Computed values

Formula, Symmetry, System, Functional, Remark, Result, lab value
Ga₅AlAs₆, "P3m1, no. 156", "Ti_Ga (site 1 of 5), 1 of 15 replaced", SevenNet-0 (machine-learned potential), -, substitutional energy -0.18 eV, -
ordered MoS₁.₅Se₀.₅, "P3̄m1, no. 164", -, PBE+D3(BJ), -, calculated maximum gap around the Fermi energy 0.578 eV; calculated energy separation between the highest filled and lowest empty states 0.578 eV, "MoS1.5Se0.5 (alloy, P63/mmc): optical gap = 1.79 eV (1 layer, photoluminescence)"
BaCu₂As₂, "I4/mmm, no. 139", -, r2SCAN, -, electronic density of states near the Fermi level (within about 0.2 eV) 0.458 states/eV per atom, -
GaAl2Sb3, P3m1, "(11-20) surface, 4.4 Å film", HSE06, -, valence band maximum below the vacuum level 5.48 eV, -
indium monobismuthide (InBi), "P6₃/mmc, no. 194", "(101̄0) surface, 10.8 Å thick", PBEsol, -, electronic density of states near the Fermi level (within about 0.2 eV) 0.616 states/eV per atom, -
TiGeSi, Fdd2, "Ga substituting for Si, 1 in 12", LDA, doubtful: it includes the strain energy of another functional's geometry, substitutional energy 0.26 eV, -
ordered Hg₀.₂₅Cd₀.₂₅Zn₀.₅S, "P3m1, no. 156", "Al_Zn (site 2 of 2), 1 of 8 replaced", PBEsol, -, substitutional energy 0.36 eV, -
Cu₂Al₃, "P3̄m1, no. 164", "(0001) surface, 10.1 Å thick", PBE, -, average nearest-neighbor distance ⟨dNN⟩ 2.507 Å; vertical distance between the film's topmost and bottommost nuclei 8.561 Å; smallest interatomic separation 2.484 Å, -
ordered Hf₀.₇₅Ti₀.₂₅S₂, "P2/m, no. 10", -, PET-MAD-S 1.6+D3(BJ) (machine-learned potential), without LO-TO splitting, ω_max(Γ) 338 cm-1, -
BiSbSTe₂, "R3m, no. 160", "2D sheet, 2 ML", PBE+D3(BJ), -, average nearest-neighbor distance ⟨dNN⟩ 2.929 Å; thickness between the outermost atoms 16.94 Å; avg. interlayer spacing 9.732 Å, -
ordered W₀.₅Mo₀.₅O₃, "Pmc2₁, no. 26", -, PBE, -, calculated minimum direct band gap 2.334 eV, -
B32 LiCd, -, "(111) surface, 15.3 Å thick", BLYP, -, electronic density of states near the Fermi level (within about 0.2 eV) 0.471 states/eV per atom, -